| crystal | symmetry | system | experiment | functional | theoretical Eg [eV] |
|---|---|---|---|---|---|
| Rb2TeO2F4 | C2/m, No. 12 | (110) surface, 15.6 Å film | - | PBEsol | 3.1 |
| CuHfSc2 | P4/mmm, No. 123 | (110) surface, 6.7 Å film | - | HSE06 | 0.0 |
| Ru2GeSi | P21 | - | RuSi0.5Ge0.5 (alloy, P213): band gap 0.2 eV (electrical transport) | HSE06 | 0.7 |
| MgSc2Se | R-3m | (11-20) surface, 9.0 Å film | - | vdW-DF2 | 0.0 |
| V2CGe | R3m, No. 160 | - | V2CGe (MAX phase, P63/mmc): band gap 0 eV (a metal, no gap) | HSE12s | 0.0 |
| wolframite-type TaGaO4 | - | (010) surface, 16.7 Å film | bulk TaGaO4 (P2/c): band gap 4.61 eV (powder, diffuse reflectance) | HSE06 | 5.0 |
| AuLa2P2O | C2/m, No. 12 | (110) surface, 4.0 Å film | - | PBEsol | 1.4 |
| CuNiRu | Imm2, No. 44 | - | - | optB86b-vdW | 0.0 |
| Al6Cu5Rh | Cmmm, No. 65 | (010) surface, 18.9 Å film | - | HSE06 | 0.0 |
| AlGa2PAs2 | Imm2, No. 44 | (010) surface, 7.9 Å film | - | r²SCAN+D3(BJ) | 1.4 |
| La2NSeF | C2/m, No. 12 | (110) surface, 11.4 Å film | - | HSE06 | 3.0 |
| pyrite-type PbO2 | Pa-3, No. 205 | - | PbO2 (β, P42/mnm): optical gap 1.7 eV | HSE06 | 0.0 |
| InBa2O3Br | P4/nmm, No. 129 | - | - | N12-SX | 3.3 |
| CdPb2SSe2 | Imm2, No. 44 | (010) surface, 8.9 Å film | - | r2SCAN | 1.2 |
| Pd2Mg | Pnma, No. 62 | (010) surface, 8.2 Å film | - | HISS | 0.0 |
| In2Mg2Co | P4/mmm, No. 123 | - | - | r2SCAN | 0.0 |